Simulation summary

GGA-PBEsol run on cubic InIrZrMg [No. 216], under uniaxial strain of -3% in the [110] direction finished: V/N = 17.5 Å3/atom
MACE-MPA-0 (machine-learned potential) run on tetragonal Cu2ScLaO2Te2 [No. 99] finished: V/N = 19.2 Å3/atom
GGA-PBEsol run on monoclinic Zn3PbSSe3 [No. 8] finished: ε_s = 14.3
PET-OMAD-S (machine-learned potential) run on rhombohedral Ga4BP4Sb [No. 160] finished: minimum optical phonon frequency ω_min at the Γ point (imaginary modes negative) = 40.30 cm-1
r²SCAN run on rhombohedral Al2B3N5 [No. 160], under 10 GPa pressure finished: V/N = 7.4 Å3/atom
HSE run on tetragonal Au8TiZrSc2 [No. 139] finished: net spin moment = 0.09 μB per atom
WC run on hexagonal MoTe2 (molybdenum ditelluride) [No. 187], under biaxial strain of +3% in the (0001) plane finished: calculated minimum vertical band gap = 0.848 eV; vs observed: MoTe2 (P63/mmc): smallest direct gap 1.06 eV (roughly, as the A exciton's energy, at an unstated temperature, by spectroscopic ellipsometry, on exfoliated multilayer flakes)
LAK run on cubic PbCuCs2F6 [No. 225] finished: electronic DOS in a window of about ±0.2 eV centered on the Fermi energy = 0.394 states/eV per atom, spin polarization around the Fermi energy = -100 %, maximum local spin moment = 0.757 Bohr magnetons
GGA-PBEsol run on Cs2Li4Br3Cl3 [I222] (remark: doubtful) finished: m_h* (harmonic average over directions) = 2.066 m_e
GGA-PBEsol run on tetragonal NiAu2ScB [No. 123] (remark: without LO-TO splitting) finished: highest optical phonon frequency at Γ = 530 cm-1
GGA-PBEsol run on rhombohedral SnAu3NiAg [No. 160] finished: formation energy from the elements = 0.05 eV/atom
B1WC run on monoclinic Zn2HgCdSe4 [No. 8], under uniaxial strain of -1% in the [100] direction finished: calculated minimum vertical band gap = 1.179 eV
PET-OMat-S (machine-learned potential) run on Hf3TiPd2 [P4mm] finished: G_H = 47.10 GPa, isotropic Young's modulus in the Voigt–Reuss–Hill (VRH) scheme = 126.2 GPa, C11 = 197.2 GPa, C12 = 87.18 GPa, C13 = 115.6 GPa, C33 = 151.3 GPa
MACE-MPA-0+D3(BJ) (machine-learned potential) run on tetragonal BiCa2K2As [No. 99] finished: C44 = 9.30 GPa, Poisson's ratio from the Hill-averaged bulk and shear moduli = 0.289, longitudinal acoustic velocity (polycrystalline average) = 3.549 km s⁻¹, aggregate shear-wave velocity V_S = 1.932 km s⁻¹, θ_D from elastic constants = 196.7 K
PET-OMAD-S (machine-learned potential) run on orthorhombic AuMgRbTe2 [No. 67] (remark: without LO-TO splitting) finished: highest optical phonon frequency at Γ = 281 cm-1
GGA-PBEsol run on ScZrN [P-6m2], +1.5% biaxial strain in the (11-20) plane, other dimensions held finished: minimum optical phonon frequency ω_min at the Γ point (imaginary modes negative) = 41.57 cm-1
r²SCAN run on CaHg2Zn2S5 [R3m] finished: calculated minimum vertical band gap = 1.114 eV
HSE run on KInGe2O6 [C2/c] finished: calculated bandgap = 4.36 eV
r²SCAN run on tetragonal In5Ag [No. 123] finished: electronic DOS in a window of about ±0.2 eV centered on the Fermi energy = 0.406 states/eV per atom, Drude plasma energy ħω_p averaged over directions = 9.385 eV, ħω_p,ab = 9.609 eV, ω_p ∥ c = 8.921 eV, orientation-averaged ρλ product = 7.990 10⁻¹⁶ Ω m², basal-plane resistivity scaling figure of merit (ρ_0λ) = 7.624 10⁻¹⁶ Ω m²
r²SCAN run on rhombohedral TaBiCaBaO6 [No. 146] (remark: without LO-TO splitting) finished: highest optical phonon frequency at Γ = 765 cm-1
GGA-PBEsol run on monoclinic AlKSe2O8 [No. 12] finished: ε_s = 7.1
HSE03 run on orthorhombic In4PAsSb2 [No. 25] finished: calculated minimum vertical band gap = 0.180 eV
r²SCAN+D4+SOC run on Hg2Zn4TeSSe4 [C2] finished: m_e* = 0.08 m_e
DFT-LDA run on monoclinic Sc2CaSrP2O2 [No. 6] finished: calculated bandgap = 1.34 eV